Q: What does HSE06 give for LiBSe₂ (space group I4̄2d, #122)?
A: The calculated band gap is 2.84 eV.

Q: What does r²SCAN give for Ga₄Zr₃ (space group Immm, #71) ((001) plane strained biaxially by -0.5%)?
A: The lattice parameter a is 3.803 angstrom, the b-axis length is 3.890 angstrom, the c-axis lattice parameter is 17.50 angstrom, the mass density is 7.089 g/cm³, the average nearest-neighbour interatomic distance is 2.585 angstrom and the shortest Zr–X distance (X in the first shell) is 2.800 angstrom.

Q: What does HSEsol give for SnTi₂Pb₃O₉ (space group Cm, #8)?
A: The calculated band gap is 3.55 eV.

Task: estimate the MACE-MPA-0+D3(BJ) (machine-learned potential) result for TaBiSr₂O₆ (space group C2/m, #12) (remark: without LO-TO splitting).
Answer: top zone-centre optical mode 721 cm⁻¹

Task: estimate the HSE06+D3(BJ) result for C₁₆H₃₀Si₂ (space group P1̄, #2) (external pressure of 1 GPa).
Answer: V/N 8.3 Å3/atom
When C16H30Si2 (P-1) at ambient pressure is measured, the volume is 9.78 Å³/atom (178 K, diffraction).

Q: What does r2SCAN+D3(BJ) give for C₈H₈N₁₈O₈ (space group P1̄, #2)?
A: The m_h* (harmonic average over directions) is 5.023 m_0.

Task: estimate the DD-RSH-CAM result for MnCs₂Br₄ (space group I4/mmm, #139) (remark: not the ground state).
Answer: maximum atom-resolved spin moment 4.698 μ_B

Q: What does HSE06 give for Pt₅Ir (space group C2/m, #12) (external pressure of 16 GPa)?
A: The V/N is 14.2 Å3/atom.

Task: estimate the r²SCAN result for D019 Fe3Ga (space group P63/mmc) (+1.5% biaxial strain in the (0001) plane).
Answer: density of states within about 0.2 eV of the Fermi energy 0.553 states/eV per atom, spin polarization near the Fermi level -24.87 % and maximum atom-resolved spin moment 2.543 μ_B
When unstrained Fe3Ga (Fm-3m) is measured, the ordered moment is 1.5 μB (for Fe, 298 K, site A).

Task: estimate the HSEsol result for RhRuSr₂O₆ (space group R3̄, #148).
Answer: net magnetization 0.30 μB per atom

Q: What does PBEsol give for CaLa2GeO6 (space group R-3) (remark: without LO-TO splitting)?
A: The top zone-centre optical mode is 668 cm⁻¹.

Task: estimate the PBEsol result for SiSn (space group P6₃mc, #186) ((0001) plane strained biaxially by +3%).
Answer: energy difference ΔE with respect to the unstrained lattice 19.41 meV per atom and mean in-plane stress (negative in compression) 3.789 GPa

Q: What does HISS give for HfLi₂K₂Se₄ (space group C2/m, #12)?
A: The calculated band gap is 2.27 eV.

Task: estimate the HSE06 result for AlCsAsH (space group P3m1, #156).
Answer: average electron effective mass 0.20 m_0

Q: What does MACE-MPA-0 (machine-learned potential) give for SnCo₂Ni₅ (space group I4/mmm, #139) (external pressure of 10 GPa)?
A: The V/N is 11.4 Å3/atom.

Q: What does r2SCAN+rVV10 give for Cs2AsGeH (space group P21/m)?
A: The mean first-shell distance at the Cs site is 2.905 angstrom.

Q: What does PBEsol give for NiCoTi₂Ge₂ (space group Pmc2₁, #26)?
A: The lowest optical-branch frequency at the BZ center (negative for an imaginary mode) is 100.7 cm⁻¹.

Q: What does HSE06 give for K3Na2AuO2Te (space group P-4m2) (+2% biaxial strain in the (001) plane, other dimensions held)?
A: The calculated lowest direct bandgap is 2.846 eV, the m_h* (harmonic average over directions) is 1.217 m_0, the energy difference ΔE with respect to the unstrained lattice is 3.781 meV per atom and the mean in-plane stress (negative in compression) is 1.063 GPa.

Q: What does r²SCAN give for Ti₂ZrBa₃O₉ (space group Amm2, #38)?
A: The distance from zirconium to the furthest atom in its first coordination sphere is 2.127 angstrom.

Task: estimate the PET-OMat-S (machine-learned potential) result for In₈Zn (space group I4/mmm, #139) (external pressure of 2 GPa).
Answer: V/N 25.2 Å3/atom

Task: estimate the r²SCAN result for TaV2Cr4Mo (space group Pmmm).
Answer: density of states within about 0.2 eV of the Fermi energy 0.644 states/eV per atom, Hill-averaged shear modulus G_H 77.93 GPa, polycrystalline Young's modulus (Hill) 210.8 GPa, ν_H 0.353, polycrystalline longitudinal sound velocity 6.076 km s⁻¹ and isotropic aggregate V_S 2.897 km s⁻¹

Q: What does MS0 give for PbGe₃C₂ (space group P3m1, #156) ((112̄0) plane strained biaxially by -1.5%)?
A: The V/N is 17.3 Å3/atom.

Task: estimate the r²SCAN result for Au₂Mg₂Ba (space group I4/mmm, #139).
Answer: ΔE_f -0.66 eV/atom

Q: What does vdW-DF2 give for Pd₄Hf₃Si₄ (space group Immm, #71) (in the unit cell of Hf₃Ni₄Si₄)?
A: The density of states within about 0.4 eV of the Fermi energy is 0.311 states/eV per atom.